Calculations on AuRuF6 [R-3, no. 148] with DFT (r2SCAN) yield a calculated band gap of 0.34 eV.

With hybrid DFT (HSE06), we obtain for Cd2OS [P3m1] a calculated band gap of 0.52 eV.

With hybrid DFT (HSE06), we obtain for n = 3 Ruddlesden–Popper Sr4Ti3O10 a calculated band gap of 3.36 eV. In the lab, Sr4Ti3O10 (I4/mmm) shows a band gap of 3.39 eV (film, 49.3 nm, in the basal plane, ellipsometry and reflectivity).

With DFT (r2SCAN), we obtain for La3Co2B2N3 [I4/mmm, no. 139] a calculated band gap of 0.00 eV.